| compound | space group | system | theory | remark | volume [Å³/atom] | experiment |
|---|---|---|---|---|---|---|
| SiSn | P63mc | at 4 GPa | GGA-PBEsol | - | 25 | - |
| WHfO5 | No. 31 | +1% biaxial strain in the (010) plane | PET-OMat-S (machine-learned potential) | doubtful | 15 | - |
| GdLaO2Se | No. 156 | - | GGA-PBE | - | 20 | - |
| ferroelectric LiTaO3 | R3c | - | PW91 | - | 11 | volume 10.56 Å³/atom (diffraction) |
| Zn8Cd3Eu | No. 141 | - | PBE+U | - | 19 | - |
| NiK2O2 | No. 139 | - | SevenNet-l3i5 (machine-learned potential) | - | 21 | volume 20.06 Å³/atom (diffraction) |
| Ru2NbTa | No. 123 | - | AM05 | - | 15 | - |
| Pb4SSe3 | No. 47 | - | MACE-MPA-0 (machine-learned potential) | - | 30 | - |
| ZrTi2S3Se3 | No. 156 | - | rev-vdW-DF2 | - | 21 | - |
| H2CoO2 | P-3m1 | +1.6% biaxial strain in the (0001) plane | optB88-vdW | - | 8 | - |
| TiSi | Cmmm | -1.6% biaxial strain in the (010) plane | GGA-PBEsol | - | 14 | - |
| AuTe2Cl | No. 63 | at 0.5 GPa | GGA-PBEsol | - | 26 | AuTe2Cl (Cmcm) at ambient pressure: volume 26.16 Å³/atom (diffraction) |